Calculated properties

With r2SCAN+U, we obtain for Ca2FeNpO6 in P-1 an atomic volume of 13.1 Å3/atom.
Calculations on hexagonal Gd-Pt-In compound GdPt2In in P63/mmc with r²SCAN yield an atomic volume of 20.5 Å3/atom.
With r²SCAN, we obtain for GdPaRu2 in P4/mmm an atomic volume of 20.4 Å3/atom.
Calculations on tetragonal Sr-Mg-Rh compound SrMg4Rh2 in P42/mnm with r²SCAN yield an atomic volume of 20.9 Å3/atom.
When CuAu (P4/mmm) is measured, the volume is 14.39 Å³/atom (diffraction). Calculations on tetragonal Cu-Au compound CuAu in I41/amd with r²SCAN yield an atomic volume of 14.6 Å3/atom.
With r2SCAN+rVV10, we obtain for tetragonal C6H4ClOTl in I-4 an atomic volume of 13.2 Å3/atom.
Calculations on monoclinic thallium copper oxide (Tl3Cu2O4) in C2/c with r²SCAN yield an atomic volume of 17.4 Å3/atom.
Calculations on triclinic V-Mo-Cr compound V5Mo2Cr2 in P-1 with r²SCAN yield an atomic volume of 13.5 Å3/atom.
As measured, PtTe2 (P-3m1) has a volume of 24.43 Å³/atom (diffraction). With r2SCAN+rVV10, we obtain for PtTe2 in P63mc an atomic volume of 26.4 Å3/atom.
With r²SCAN, we obtain for monoclinic Y-Sc-Mg compound Y5Sc4Mg in P2/m an atomic volume of 29.0 Å3/atom.
With r²SCAN, we obtain for tetragonal Hf-Ir-Al compound HfIrAl5 in P4/mmm an atomic volume of 16.8 Å3/atom.
With r²SCAN, we obtain for Cs3HgF6 in P21/c an atomic volume of 23.5 Å3/atom.
With r²SCAN, we obtain for SrPtIn3 in Pnma an atomic volume of 24.9 Å3/atom.
With r2SCAN+rVV10, we obtain for orthorhombic NiNTe in Immm an atomic volume of 20.9 Å3/atom.
Calculations on monoclinic cesium scandium uranium telluride (Cs2Sc2UTe6) in C2/m with r2SCAN+rVV10 yield an atomic volume of 39.3 Å3/atom.
With r²SCAN, we obtain for ZnPuF6·3H2O in C2/c an atomic volume of 9.7 Å3/atom.
Calculations on orthorhombic Ca-Ag-Zn compound Ca2Ag9Zn3 in C222 with r²SCAN yield an atomic volume of 18.6 Å3/atom.
With r2SCAN+rVV10, we obtain for monoclinic neptunium trisulfide (NpS3) in P21/m an atomic volume of 23.7 Å3/atom.
With r²SCAN, we obtain for monoclinic palladium gold antimonide (Pd4AuSb) in C2/m an atomic volume of 16.2 Å3/atom.
With r²SCAN, we obtain for orthorhombic Er-Ni-In compound Er2Ni2In in Cmmm an atomic volume of 19.6 Å3/atom.
Calculations on monoclinic LiFe(SeO4)Cl in P21/m with r2SCAN+U yield an atomic volume of 14.3 Å3/atom.
Calculations on tetragonal strontium lanthanum antimonide (SrLa2Sb2) in P4/mbm with r2SCAN+rVV10 yield an atomic volume of 33.7 Å3/atom.
Calculations on orthorhombic Sc-Zr-Zn compound Sc2ZrZn2 in Cmcm with r²SCAN yield an atomic volume of 19.5 Å3/atom.
With r²SCAN, we obtain for tetragonal Ni-Pd-Cu compound NiPd2Cu3 in P4/mmm an atomic volume of 12.5 Å3/atom.